DFT results

HfZrGe2O8 in Cm by hybrid DFT (HSE06) (remark: without LO-TO splitting) → highest Γ-point phonon frequency 805 1/cm
cadmium aluminum selenide (CdAl₂Se₄) in Cccm by DFT (PBEsol) → volume per atom 23.4 Å^3/atom; vs expt.: CdAl2Se4 (I-4): volume 25.20 Å³/atom (diffraction)
V-Pd compound VPd in Pmma by DFT (PBEsol) → frequency of the lowest Γ-point optical mode (negative values denote imaginary frequencies) 83.52 1/cm
barium oxide (BaO) in P6₃/m by rigid-ion Morse (force field) → total energy with respect to the NaCl-type structure 407.7 meV/atom